{"formula": "tetragonal Rb2AsF5", "sg": "I4mm", "xc": "hybrid DFT (HSE06)", "calculated minimum vertical band gap [eV]": 6.511}
{"formula": "orthorhombic ordered Mg0.8Zn0.2O", "sg": "Immm", "case": "(010) biaxial strain, ε∥ = -3%, ε⊥ = 0", "xc": "DD-PBE0", "calculated minimum vertical band gap [eV]": 7.163}
{"formula": "tetragonal intermetallic BaMg2InGa", "sg": "I4mm", "xc": "PET-MAD-S 1.6 (machine-learned potential)", "formation energy per atom [eV atom⁻¹]": -0.40}
{"formula": "trigonal MoWS3Te", "sg": "P3m1", "xc": "HSE12s", "calculated minimum vertical band gap [eV]": 0.834}
{"formula": "Cd4MgS4Te", "sg": "I-4m2", "xc": "AM05+U", "remark": "doubtful", "direction-averaged hole mass mh (harmonic mean) [m_0]": 0.570}
{"formula": "trigonal silver zirconium fluoride (Ag2ZrF6)", "sg": "P-31m", "xc": "DFT (PBEsol)", "remark": "doubtful: the cell is unstable against strain in DFT", "elastic stiffness c11 [GPa]": 54.96, "elastic stiffness c12 [GPa]": 49.16, "elastic stiffness c13 [GPa]": 61.41, "elastic stiffness c33 [GPa]": 85.46, "elastic stiffness c44 [GPa]": 3.32}
{"formula": "InAlPAs", "sg": "P3m1", "case": "at 2 GPa", "xc": "DFT (PBEsol)", "lowest q = 0 optical phonon frequency ν_opt (minus sign if imaginary) [cm⁻¹]": 53.84, "average lattice thermal conductivity at room temperature [W m-1 K-1]": 28.13, "basal-plane (⊥ c) lattice thermal conductivity at room temperature [W m-1 K-1]": 28.96, "phonon thermal conductivity along the c-axis at room temperature [W m-1 K-1]": 26.46, "isotopically pure lattice thermal conductivity κ_pure at room temperature, averaged over x, y and z [W m-1 K-1]": 28.20}
{"formula": "cubic intermetallic ZrAgCuSn", "sg": "F-43m", "xc": "MACE-MPA-0 (machine-learned potential)", "formation energy per atom [eV atom⁻¹]": -0.08}
{"formula": "RuPd5GeSi2", "sg": "Amm2", "xc": "DFT (PBEsol)", "electronic density of states near the Fermi level (within about 0.2 eV) [states/eV per atom]": 0.477, "G_Hill [GPa]": 45.57, "isotropic Young's modulus in the Voigt–Reuss–Hill (VRH) scheme [GPa]": 126.9, "Poisson's ratio (Voigt–Reuss–Hill average)": 0.392, "polycrystalline longitudinal sound velocity [km/s]": 5.090, "shear sound speed (polycrystalline) [km/s]": 2.146}
{"formula": "rhombohedral tantalum molybdenum carbide (TaMoC2)", "sg": "R3m", "xc": "SevenNet-0 (machine-learned potential)", "volume per atom [Å^3/atom]": 11.1}
{"formula": "gamma-indium monoselenide", "case": "(0001) biaxial strain, ε∥ = -3%, ε⊥ = 0", "xc": "BEEF-vdW", "E(ε) − E(0) [meV atom⁻¹]": 13.91, "average in-plane stress (tensile positive) [GPa]": -2.379}
{"formula": "tetragonal intermetallic TiRhAg2", "sg": "I4/mmm", "xc": "DFT-LDA", "electronic density of states near the Fermi level (within about 0.2 eV) [states/eV per atom]": 0.416, "average electron speed at the Fermi level [10⁵ m/s]": 4.077}
{"formula": "rhombohedral CaHfO3 (calcium hafnate)", "sg": "R3c", "xc": "RPA@r²SCAN", "remark": "doubtful: it includes the strain energy of another functional's geometry", "formation energy per atom [eV atom⁻¹]": -3.63, "experiment": "CaHfO3 (Pnma): formation enthalpy = -433 kcal/mol (298 K)"}
{"formula": "cubic strontium calcium germanide (SrCaGe)", "sg": "F-43m", "xc": "OFR2", "conduction-band effective mass [m_0]": 0.49}
{"formula": "LaNi2P2", "sg": "I4/mmm", "case": "+2% biaxial strain in the (001) plane, other dimensions held", "xc": "DFT (PBEsol)", "calculated bandgap [eV]": 0.00, "experiment": "unstrained LaNi2P2 (I4/mmm): band gap = 0 eV (a metal, no gap)"}
{"formula": "tetragonal intermetallic Mg2Zr3Cu", "sg": "P4/mmm", "xc": "DFT (PBEsol)", "formation energy per atom [eV atom⁻¹]": 0.02}
{"formula": "delafossite CoPdO2", "case": "under biaxial strain of +1.6% in the (10-10) plane", "xc": "r²SCAN+SOC", "electronic density of states near the Fermi level (within about 0.2 eV) [states/eV per atom]": 0.139, "E(ε) − E(0) [meV atom⁻¹]": 7.619, "average in-plane stress (tensile positive) [GPa]": 7.384}
{"formula": "Rb2BaPtO4", "sg": "I-4m2", "case": "on the lattice of K2BaPtO4", "xc": "OFR2", "electronic density of states near the Fermi level (within about 0.2 eV) [states/eV per atom]": 1.288}
{"formula": "trigonal CV2", "sg": "P-3m1", "xc": "DFT (r2SCAN)", "lowest q = 0 optical phonon frequency ν_opt (minus sign if imaginary) [cm⁻¹]": 218.6}
{"formula": "ScGaN2", "sg": "C2/m", "xc": "PET-OMat-S (machine-learned potential)", "formation energy per atom [eV atom⁻¹]": -0.96}
{"formula": "1T-tin disulfide", "case": "applied [1-100]–[0001] shear of +2.25%", "xc": "DFT-LDA", "E(ε) − E(0) [meV atom⁻¹]": 0.376, "stress in shear [GPa]": 0.246}
{"formula": "NaInHfF6", "sg": "P312", "xc": "DFT-LDA", "remark": "doubtful: it relaxed to a cell whose proportions differ from the given one's by over 8%", "volume per atom [Å^3/atom]": 16.0}
{"formula": "orthorhombic Cd3ZnSeTe3", "sg": "Pmm2", "xc": "DFT (r2SCAN)", "remark": "without LO-TO splitting", "highest optical phonon frequency at Γ [cm⁻¹]": 184}
{"formula": "hcp aluminum", "sg": "P63/mmc", "case": "-1.6% strain applied along the [0001] axis", "xc": "EAM (force field)", "E(ε) − E(0) [meV atom⁻¹]": 0.591, "axial stress under uniaxial loading (tensile positive) [GPa]": -0.679}
{"formula": "GeSi3O8", "sg": "Pmmm", "xc": "PET-OMAD-S (machine-learned potential)", "bulk modulus B0 [GPa]": 269}
{"formula": "rhombohedral potassium rhodium selenide (KRhSe2)", "sg": "R3m", "case": "under biaxial strain of +3% in the (0001) plane", "xc": "rev-vdW-DF2", "lowest q = 0 optical phonon frequency ν_opt (minus sign if imaginary) [cm⁻¹]": 99.08}
{"formula": "rhombohedral magnesium zinc aluminum oxide (MgZnAl4O8)", "sg": "R3m", "xc": "DFT (r2SCAN)", "lowest q = 0 optical phonon frequency ν_opt (minus sign if imaginary) [cm⁻¹]": 204.2, "average lattice thermal conductivity at room temperature [W m-1 K-1]": 22.64, "basal-plane (⊥ c) lattice thermal conductivity at room temperature [W m-1 K-1]": 22.46, "phonon thermal conductivity along the c-axis at room temperature [W m-1 K-1]": 23.00, "isotopically pure lattice thermal conductivity κ_pure at room temperature, averaged over x, y and z [W m-1 K-1]": 23.24}
{"formula": "rhombohedral gold cobalt sulfide (AuCoS2)", "sg": "R-3m", "xc": "DFT (PBEsol)", "formation energy per atom [eV atom⁻¹]": -0.43}
{"formula": "tetragonal In2BP3", "sg": "I-4m2", "xc": "DFT (PBEsol)", "G_Hill [GPa]": 40.28, "isotropic Young's modulus in the Voigt–Reuss–Hill (VRH) scheme [GPa]": 104.5, "elastic stiffness c11 [GPa]": 141.0, "elastic stiffness c12 [GPa]": 39.89, "elastic stiffness c13 [GPa]": 65.15}
{"formula": "tetragonal lithium iron chloride (LiFeCl4)", "sg": "I-4", "xc": "PET-OMat-S (machine-learned potential)", "remark": "doubtful: it relaxed to a cell whose proportions differ from the given one's by over 8%", "bulk modulus B0 [GPa]": 4}
{"formula": "Mg2CdSc6In3", "sg": "C2/m", "xc": "PET-OMat-S (machine-learned potential)", "bulk modulus B0 [GPa]": 60}
{"formula": "orthorhombic Ru2YLaGe2Si4", "sg": "Amm2", "xc": "hybrid DFT (HSE06)", "electronic density of states near the Fermi level (within about 0.4 eV) [states/eV per atom]": 0.296, "G_Hill [GPa]": 59.20, "isotropic Young's modulus in the Voigt–Reuss–Hill (VRH) scheme [GPa]": 153.3, "maximum zone-centre vibrational frequency of the computational cell [cm⁻¹]": 444.5, "energy of mixing ΔE_mix (reference states: LaRuGeSi2 and YRuGeSi2, both in space group I4mm) [meV atom⁻¹]": 3.447, "Poisson's ratio (Voigt–Reuss–Hill average)": 0.295}